Calculated properties

compound; space group; system; functional; remark; result; experimental value
Cu4InGaAl2S8; Amm2; -; HLE16; -; "onset of strong absorption (10 per μm) 3.086 eV; reflectance at 589 nm 17.99 %; refractive index at 589 nm 2.470; extinction coefficient at 589 nm 0.077; refractive index at 193 nm 2.075; extinction coefficient at 193 nm 1.323"; -
In4NP2As; #8; (0 1 0) facet, 8.0 Å slab; PBEsol; -; electron affinity 4.37 eV; -
Pd9CuZn2; #123; Ga_Zn defect, 1 in every 8 substituted; r²SCAN-L; doubtful: it includes the strain energy of another functional's geometry; substitution energy -0.43 eV; -
kotulskite (PdTe); P63/mmc; Ir substituting for Pd, 1 in 16; vdW-DF-C09; -; density of states within about 0.4 eV of the Fermi level 0.526 states/eV per atom; -
Rb2BaCd2SeS3; Cm; -; PET-MAD-S 1.6 (machine-learned potential); -; formation energy -1.39 eV/atom; -
VW4Si10; Fmmm; (001) surface, 11.3 Å film; r²SCAN; -; density of states within about 0.2 eV of the Fermi level 0.463 states/eV per atom; -
RhNi3; Pm-3m; (111) surface, 6.2 Å film; HSEsol; -; "density of states within about 0.2 eV of the Fermi level 0.258 states/eV per atom; spin polarisation near the Fermi level -19.88 %; largest spin moment on one atom 1.133 μB"; -
rock-salt ThC; #225; O_C defect, 1 in every 16 substituted; r²SCAN+D3(BJ); doubtful; substitution energy -6.02 eV; -
MnIrPtGa; #119; Pt_Ga (q = 0) defect, supercell of 32 atoms; r²SCAN; -; "density of states within about 0.4 eV of the Fermi level 0.318 states/eV per atom; spin polarisation near the Fermi level -5.52 %; net spin moment of the cell 0.983 μB; largest spin moment on one atom 3.967 μB"; -
Zr7TiN8; #123; V_Zr (q = 0) defect (site 2 of 3), supercell of 32 atoms; HISS; -; density of states within about 0.4 eV of the Fermi level 0.266 states/eV per atom; -
Al4TeSeS2; #8; -; HSE06+D3(BJ); -; "onset of strong absorption (10 per μm) 3.289 eV; reflectance at 589 nm 20.99 %; refractive index at 589 nm 2.691; extinction coefficient at 589 nm 0.004; refractive index at 193 nm 2.413; extinction coefficient at 193 nm 2.418"; -
In2AlNAs2; I-4m2; -; MACE-MPA-0 (machine-learned potential); -; "elastic constant C44 37.17 GPa; Poisson's ratio (Hill average) 0.332; Vickers hardness (empirical estimate) 4.468 GPa; longitudinal speed of sound in a polycrystal 4.745 km/s; transverse speed of sound in a polycrystal 2.382 km/s; elastic Debye temperature 282.5 K"; -
FrNa2P; #59; (1 0 0) facet, 5.0 Å slab; HSE12s; -; calculated smallest direct gap 0.729 eV; -
Lu2Si2O7; C2/m; Au substituting for Si, 1 in 6; PBEsol; -; "net spin moment of the cell 1 μB; largest spin moment on one atom 0.388 μB"; -
Mg3Si2; P4/mbm; -; optPBE-vdW; -; density of states within about 0.4 eV of the Fermi level 0.290 states/eV per atom; -
BaHf4S8; #166; V_Hf (q = 0) defect (site 2 of 2), 26-site supercell, all Δμ = 0 relative to the elemental phases; PBEsol; -; formation energy 5.86 eV; -
Al6P5Sb; #5; (1 0 0) facet, 5.9 Å slab; PBEsol; -; calculated band gap 0.00 eV; -
MgCu2SnTe4; #111; -; rVV10; doubtful: the average over energy may be far from the value at the Fermi level itself, and can even change the other way; density of states within about 0.4 eV of the Fermi level 0.296 states/eV per atom; -
FrPbCO3F; #187; (11-20) facet, 13.5 Å slab; N12-SX; doubtful: the cells may differ in a second way, such as a distortion that only some of them made, so their differences needn't come from the stated change; calculated smallest direct gap 4.869 eV; -
Sr3ScFe2O9; #164; Ba_Sr defect (site 2 of 2), 1 in every 9 substituted; HISS; -; "net spin moment of the cell 21 μB; largest spin moment on one atom 3.571 μB"; -
RbNbS3; #36; (0 1 0) facet, 6.1 Å slab; r²SCAN; -; electron affinity 4.43 eV; -
MoCo3Al2; P4/mmm; -; LDA; -; calculated band gap 0.00 eV; -
Ta2NbMo9; #71; -; PET-OMAD-S (machine-learned potential); -; formation energy -0.10 eV/atom; -
Hf5S8Se2; #156; V_S (q = 0) defect (site 2 of 8), supercell of 45 atoms; r²SCAN+D3(BJ); -; "calculated widest gap near the Fermi level 0.632 eV; calculated gap between filled and empty levels 0.000 eV"; undoped HfS1.6Se0.4 (alloy, P-3m1): band gap = 1.73 eV (300 K, optical absorption edge)